First-principles data

Task: estimate the PET-MAD-S 1.6+D3(BJ) (machine-learned potential) result for WMoS3Te [P3m1].
Answer: frequency of the lowest Γ-point optical mode (negative values denote imaginary frequencies) 22.45 cm^-1

Task: estimate the PBEsol result for ZrTiO4 [C2].
Answer: electron effective mass 1.16 m₀

Q: What does PBE give for tetragonal Mn2PtNi9 [P4/mmm]?
A: The mean density of states in a window of roughly ±0.4 eV centred on EF is 1.195 states/eV per atom, the spin polarisation of the electronic states near the Fermi level is -28.35 % and the maximum atom-resolved spin moment is 3.369 μ_B.

Task: estimate the CHGNet 0.3.0 (machine-learned potential) result for spinel MgV2O4 [Fd-3m] (remark: not the ground state).
Answer: polycrystalline longitudinal sound velocity 5.716 km/s, transverse sound velocity vt of the polycrystalline aggregate 2.219 km/s and θD from elastic constants 334.1 K

Q: What does LDA give for trigonal HfSSe [P3m1] ((0001) biaxial strain, ε∥ = +3%, ε⊥ = 0)?
A: The frequency of the lowest Γ-point optical mode (negative values denote imaginary frequencies) is 106.0 cm^-1.

Q: What does LDA give for cubic BaZrO3 [Pm-3m] (+0.75% biaxial strain in the (001) plane)?
A: The atomic volume is 14.6 Å³ per atom.
Experiment gives unstrained BaZrO3 (Pm-3m) a volume of 14.73 Å³/atom (diffraction).

Q: What does HSE06@PBE give for monoclinic Cd4SSe2Te [Pm] ([010] axis strained by +1.5%, remaining dimensions unchanged)?
A: The calculated min. direct gap is 0.977 eV.

Q: What does PBEsol give for monoclinic CoAu2Cu [C2/m]?
A: The net magnetization is 0.44 Bohr magnetons per atom.

Q: What does PBE0@PBE give for double perovskite cesium sodium indium chloride?
A: The calculated energy gap is 5.08 eV.
As measured, it has an optical gap of 4.9 eV (powder, UV-vis absorption).

Q: What does PET-OMAD-S+D3(BJ) (machine-learned potential) give for GeSn5N8 [Pm]?
A: The frequency of the lowest Γ-point optical mode (negative values denote imaginary frequencies) is -148.2 cm^-1.

Q: What does PBE+D3 give for trigonal AuCdSn2 [P-3m1]?
A: The calculated energy gap is 0.00 eV.

Q: What does PBE give for Cr2Br5 [C2/c] (remark: doubtful: the gap is so narrow that the bands may be inverted)?
A: The hole effective mass (harmonic mean over directions) is 1.579 m₀.

Q: What does rev-vdW-DF2 give for orthorhombic H2SeO4 [P2_12_12_1] (under uniaxial strain of +0.5% in the [010] direction)?
A: The electron effective mass is 0.64 m₀.

Task: estimate the PBE result for rhombohedral CoPd [R-3m].
Answer: lattice parameter a 2.680 Å, lattice parameter c 12.88 Å, mass per unit volume 10.28 g/cm³ and average nearest-neighbor distance 2.646 Å

Q: What does PBE give for CdSnPAs [R3m]?
A: The mean density of states in a window of roughly ±0.2 eV centred on EF is 0.228 states/eV per atom and the average electron speed at the Fermi level is 3.609 10⁵ m/s.

Q: What does PET-MAD-S 1.6 (machine-learned potential) give for tetragonal PtZnSeTe [P4/mmm] (under uniaxial strain of +1.2% in the [110] direction)?
A: The strain energy is 1.459 meV atom⁻¹ and the stress along the uniaxial loading direction (positive for tension) is 1.876 GPa.